Compound & Space group & System & Functional & Remark & Result & experiment \\
\hline
trigonal diiron silicide & P-3m1 & (10-10) surface, 13.6 Å thin film & GGA-PBE & - & density of states within about 0.2 eV of the Fermi level 0.668 states/eV per atom; spin polarisation near the Fermi level 8.88 %; largest spin moment on one atom 2.542 μB & - \\
cubic NiTi$_{2}$ & Fm-3m & neutral Ni-on-Ti antisite (Ni$_\text{Ti}$), 24-atom host supercell, Ni-rich regime & PET-OMat-S (machine-learned potential) & - & formation energy -0.41 eV & - \\
trigonal Ga$_{4}$Al$_{2}$N$_{5}$P & P3m1 & Zn replacing Al (Zn$_\text{Al}$) (next to 4 N), 1/8 substitution & r²SCAN+rVV10 & - & density of states within about 0.4 eV of the Fermi level 0.035 states/eV per atom & - \\
thortveitite-type manganese(II) pyrovanadate & - & (110) surface, 10.2 Å thin film & GGA-PBE & - & net magnetic moment 0.91 μB/atom & - \\
delta′-dititanium nitride & - & B replacing N (B$_\text{N}$), 1/10 substitution & GGA-PBEsol & - & density of states within about 0.4 eV of the Fermi level 0.511 states/eV per atom & - \\
beta-trisilicon tetranitride & - & Sb replacing Si (Sb$_\text{Si}$), 1/12 substitution & GGA-PBEsol & doubtful & net spin moment of the cell 0.333 μB; largest spin moment on one atom 0.069 μB & - \\
trigonal Hf$_{6}$CN$_{5}$ & P-3m1 & - & GGA-PBEsol & - & density of states within about 0.4 eV of the Fermi level 0.260 states/eV per atom & - \\
monoclinic Pt$_{3}$Zn$_{3}$Al$_{2}$ & Pm & Pb replacing Al (Pb$_\text{Al}$) (12-fold site), 1/8 substitution & r²SCAN+SOC & doubtful: it includes the strain energy of another functional's geometry & substitution energy 3.04 eV & - \\
alpha-cristobalite silicon(IV) oxide & - & (001) surface, 8.6 Å thin film & GGA-PBEsol & - & electron affinity 4.28 eV & SiO2 (amorphous): electron affinity = 0.9 eV (298 K) \\
rutile TiO2 & P42/mnm & (100) surface, 11.5 Å film & HSE & - & ionization energy 8.68 eV & TiO2 (P42/mnm): ionisation energy = 7.57 eV (single crystal, (001) face, UPS work function plus XPS valence-band edge) \\
monoclinic zirconium(IV) oxide & P2$_{1}$/c & - & LDA & - & calculated widest gap near the Fermi level 3.534 eV; calculated gap between filled and empty levels 3.534 eV & band gap = 5.5 eV \\
tetragonal HfZrSi$_{2}$O$_{8}$ & I-4m2 & - & GGA-PBE & - & formation energy -3.18 eV/atom & - \\
tetragonal ScV$_{4}$N$_{5}$ & P4/mmm & (101) surface, 8.5 Å thin film & GGA-PBE & - & calculated band gap 0.00 eV & - \\
zinc-blende GeC & F-43m & P substituting for C, 6.25% P & LDA & doubtful & net spin moment of the cell 0.000 μB; largest spin moment on one atom 0.000 μB & - \\
Pd$_{2}$Pt$_{2}$TeSe$_{3}$S$_{4}$ & - & two-dimensional (2D) nanosheet & GGA-PBEsol & doubtful & electron affinity 3.97 eV & - \\
Cs3RbF4 & Pm-3m & - & r²SCAN & - & volume 26.1 Å³/atom & - \\